Crystal  Space group  System  Functional  Remark  Result  lab value
CuCsBr$_{2}$I  I4/mmm  -  GAM  doubtful: the gap is so narrow that the bands may be inverted  effective mass of electrons 0.76 m_0  -
Ga4Al4Se7S  P3m1  +3% biaxial strain in the (0001) plane  HISS  -  computed E$_{gap}$ 1.61 eV  -
1T-TiTe$_{2}$  P$\bar{3}$m1  -  TASK  -  electronic density of states near the Fermi level (within about 0.2 eV) 0.361 states/eV per atom; mean Fermi velocity ⟨v$_{F}$⟩ 3.935 10⁵ m/s  -
FeSb2O6  P-31c  -  LDA  doubtful: it includes the strain energy of another functional's geometry  E$_{form}$ -1.43 eV/atom  -
Y4AlSb5  I4/m  -  r²SCAN  -  E$_{form}$ -1.01 eV/atom  -
TiTaO4  C2/m  -  PBEsol  doubtful  volume per atom 12.7 Å³ per atom  -
ordered In$_{0.125}$Ga$_{0.875}$Se$_{0.875}$S$_{0.125}$  P3m1  at 1.5 GPa  rev-vdW-DF2  -  harmonic mean of the directional hole effective masses 0.181 m_0  -
TaVNi$_{2}$O$_{6}$  R3  -  PBEsol  -  magnetic moment 0.18 μB per atom  -
Cu$_{2}$AgCl$_{4}$  P$\bar{4}$2m  at 1 GPa  r²SCAN+rVV10  -  electronic density of states near the Fermi level (within about 0.2 eV) 1.046 states/eV per atom  -
InWO$_{4}$  P$\bar{3}$m1  -  PET-OMat-S (machine-learned potential)  without LO-TO splitting  highest-frequency Γ mode without LO–TO splitting 949 1/cm  -
AlKSe$_{2}$  I4/mcm  +1.2% biaxial strain in the (001) plane  PBEsol+D3(BJ)  -  volume per atom 24.1 Å³ per atom  -
brownmillerite Fe$_{2}$Sr$_{2}$O$_{5}$  Pbcm  +0.8% uniaxial strain along [010]  SevenNet-0 (machine-learned potential)  -  volume per atom 14.2 Å³ per atom  unstrained Fe2Sr2O5 (Ima2): volume 13.57 Å³/atom (diffraction)
wolframite NbInO$_{4}$  -  -  r²SCAN+rVV10  -  volume per atom 12.0 Å³ per atom  volume 11.96 Å³/atom (diffraction)
NaMgRbTe$_{2}$  I$\bar{4}$m2  -  HSE06  -  effective mass of electrons 0.22 m_0  -
AlCsTe$_{2}$  Immm  at 6 GPa  HSE06  -  volume per atom 32.3 Å³ per atom  -
Pb$_{2}$Co  Fddd  -  vdW-DF2  doubtful: it includes the strain energy of another functional's geometry  E$_{form}$ 0.53 eV/atom  -
Cu$_{2}$GeS$_{3}$  Imm2  +4.5% biaxial strain in the (100) plane, other dimensions held  PET-OMAD-S (machine-learned potential)  -  strain energy per atom 39.01 meV/atom; mean in-plane normal stress in the tension-positive convention 6.977 GPa  -
ordered In$_{0.6}$Ga$_{0.4}$P$_{0.4}$Sb$_{0.6}$  C2  -  PBEsol  doubtful: the gap is so narrow that the bands may be crossed or inverted  computed minimum direct band gap 0.107 eV  -
SnIrZrLi  P$\bar{4}$3m  -  SCAN  -  electronic density of states near the Fermi level (within about 0.4 eV) 0.516 states/eV per atom  -
Cd$_{4}$Fe$_{3}$Ru  P4/mmm  -  PBEsol  doubtful: the cell is unstable against strain in DFT  elastic constant C$_{11}$ 110.8 GPa; elastic constant C$_{12}$ 143.8 GPa; elastic constant C$_{13}$ 111.8 GPa; elastic constant C$_{33}$ 198.9 GPa; elastic constant C$_{44}$ 77.70 GPa  -
Ca$_{3}$GeO  Imma  -1% uniaxial strain along [100]  PET-OMat-S+D3(BJ) (machine-learned potential)  -  volume per atom 20.3 Å³ per atom  unstrained Ca3GeO (Pm-3m): volume 21.14 Å³/atom (diffraction)
SnCdAgCuSe$_{2}$Te$_{2}$  P1  -  PET-MAD-S 1.6 (machine-learned potential)  -  lowest optical phonon frequency at Γ (imaginary shown as negative) 38.35 1/cm  -
ordered Hf$_{0.75}$Zr$_{0.25}$Fe  P4/mmm  +3.38% shear strain between [110] and [001]  PBEsol  -  electronic density of states near the Fermi level (within about 0.2 eV) 0.460 states/eV per atom; strain energy per atom 3.237 meV/atom; σ$_{shear}$ 2.064 GPa  -
Ga2AlSb3  Cm  -  PET-OMat-S+D3(BJ) (machine-learned potential)  -  E$_{form}$ -0.08 eV/atom  -